Compound & Space group & System & experimental value & Method & Remark & net magnetic moment μ [Bohr magnetons per atom] \\
\hline
MnNi2S6 & C2/m, monoclinic & - & - & HISS & - & 0.3 \\
MgMnSi & P4/nmm, tetragonal & - & - & HSEsol & doubtful: the result may owe much to the strain of another method's geometry & 1.1 \\
K2NaCrF6(1 1 0) & Fm-3m, cubic & 8.8 Å thick film & - & DFT-PBEsol & - & 0.3 \\
CoTeMoO6 & P21212 & sheet, 2 layers & - & rVV10 & not the ground state & 0.3 \\
LaCoGeN(1 0 0) & P4/nmm, tetragonal & 5.7 Å thick film & - & r2SCAN+rVV10 & - & 0.4 \\
Hf3V2S10 & C2/m & - & - & DFT-r2SCAN & - & 0.1 \\
rutile vanadium dioxide & - & - & - & r2SCAN+D3(BJ)-ATM & - & 0.3 \\
BaMnAs2O8(1 1 0) & C2/m, monoclinic & 8.9 Å thick film & - & MGGAC & not the ground state & 0.2 \\
CoNi3Cu2 & Pmn21 & - & - & HSE03 & - & 0.7 \\
dicobalt germanide(1 0 0) & Pnma, orthorhombic & 4.9 Å thick film & - & HISS & - & 1.1 \\
V10Mn(0 0 1) & C2/m, monoclinic & 4.9 Å thick film & - & DFT-r2SCAN & doubtful & 0.7 \\
Pt4NiAg(1 0 1) & P4/mmm, tetragonal & 10.7 Å thick film & - & r2SCAN+rVV10 & - & 0.3 \\
Ni7Cu2 & P-31m & (11-20) surface, 8.5 Å film & - & DFT-PBEsol & - & 0.4 \\
Mg2Sc2MnS6 & - & (110) surface slab, roughly 10 angstroms thick, using the ordered phase's crystallographic axes, outermost sulfur atoms replaced by tellurium & - & DFT-HSE06 & - & 0.5 \\
HfFeRhAl & - & (110) film, about 9 Å thick, with In for the outermost Al & - & DFT-PBEsol & - & 0.2 \\
EuGa2Al2 & I4/mmm & (100) surface, 4.2 Å film & - & DFT-PBEsol & - & 1.5 \\
Ba2UCuO6 & I4/m & (100) surface, 11.4 Å film & - & DFT-PBEsol & - & 0.1 \\
BaMnF6 & R-3m, rhombohedral & - & - & DFT-PBEsol & - & 0.4 \\
VCrMnSi & F-43m & (110) surface, 8.0 Å film & - & DFT-r2SCAN & doubtful & 0.8 \\
cobalt & - & (0001) surface slab, around 10 Å in thickness & - & DFT (LDA) & - & 1.6 \\
ordered Hf0.5Zr0.5VS4 & C2/m, monoclinic & two-dimensional structure, 2-layer slab & - & HSE06+D3(BJ) & - & 0.2 \\
PtNiF2(11-20) & R-3m, rhombohedral & 8.4 Å thick film & - & r2SCAN+rVV10 & - & 0.6 \\
CsMnVCl6(11-20) & P312, trigonal & 12.6 Å thick film & - & DFT-HSE06 & - & 0.8 \\
CoPtPdNi(1 0 0) & I-4m2, tetragonal & 5.6 Å thick film & - & DFT-HSE06 & - & 1.0 \\
UPTe & I4/mmm, tetragonal & - & saturation moment per atom 0.4567 μB (5 K, spontaneous moment from easy-axis magnetisation) & DFT-r2SCAN & - & 0.6 \\
BaMnRhAs2 & I-4m2, tetragonal & - & - & DFT-r2SCAN & - & 0.6 \\
Sr2NiF6 & P-3m1, trigonal & - & - & DD-PBE0 & - & 0.2 \\
Co8Ga(0 0 1) & I4/mmm, tetragonal & 5.2 Å thick film & - & DFT-HSE06 & doubtful: the cells may be in different spin or electronic states, so their differences needn't come from the stated change & 1.7 \\
ScCr2Ga4(1 0 1) & I4/mmm, tetragonal & 7.8 Å thick film & - & DFT-r2SCAN & doubtful: the cells may be in different spin or electronic states, so their differences needn't come from the stated change & 0.0 \\
Ni5Hg & Cmmm, orthorhombic & - & - & DFT-HSE06 & doubtful: the cell isn't fully relaxed & 0.8 \\
ordered FeCo2In0.75Ga0.25 & Pm-3m, cubic & - & - & DFT-r2SCAN & - & 1.4 \\
FeCo5(0 1 0) & Cmmm, orthorhombic & 10.5 Å thick film & - & DFT-r2SCAN & - & 2.0 \\